Calculated properties

- BeCd2ZnSe4 (space group Pm): mBJ calculated smallest direct gap 2.184 eV
- Fe6PtNi (space group P4/mmm): DFT (PBEsol) lattice constant a 3.894 Å, lattice constant c 6.213 Å, density 10.38 g/cm³, mean distance to the nearest neighbour 2.466 Å, shortest distance from Fe to its first shell of neighbours 2.441 Å, longest distance from Fe to its first shell of neighbours 3.107 Å
- InF3 (space group Pm-3m), -3% biaxial strain in the (110) plane, other dimensions held: DFT (PBE) lowest optical phonon at the zone centre (negative if imaginary) 51.32 cm⁻¹
- ZrSeTe (space group P-6m2), lattice fixed to that of MoSeTe: rev-vdW-DF2 mean distance to the nearest neighbour 2.773 Å, mean distance from the Zr site to its 6 nearest neighbours 2.773 Å
- LiO4I, two-dimensional structure: DFT (PBEsol) electron affinity 5.96 eV
- A-type Gd2O3: DFT (PBEsol) largest spin moment on one atom 6.880 μB
- rock-salt PbSe (space group Fm-3m), +2% isotropic strain within the (001) plane: PBE+rVV10L volume 30.5 Å³/atom; vs observed: unstrained PbSe (Fm-3m): volume 28.71 Å³/atom (diffraction)
- ordered Hf0.2Zr0.8O2 (space group I4/m), +1.5% isotropic strain within the (100) plane: SevenNet-l3i5 (machine-learned potential) volume 11.5 Å³/atom
- Ti3Co2NiSi3 (space group Amm2), ε_[100] = -3%, uniaxial: DFT (PBE) density of states within about 0.2 eV of the Fermi level 0.828 states/eV per atom
- ordered Cd0.625Zn0.375Te (space group Cm): DFT (PBE) hole mass (harmonic mean over directions) 0.164 m_e
- In4Al2N3Sb3 (space group Cm): r2SCAN meta-GGA density of states within about 0.4 eV of the Fermi level 0.184 states/eV per atom
- IrNiSi2 (space group Pmm2), +2% biaxial strain parallel to (001), zero out-of-plane strain: optB88-vdW density of states within about 0.2 eV of the Fermi level 0.293 states/eV per atom, mean Fermi velocity 5.368 10⁵ m/s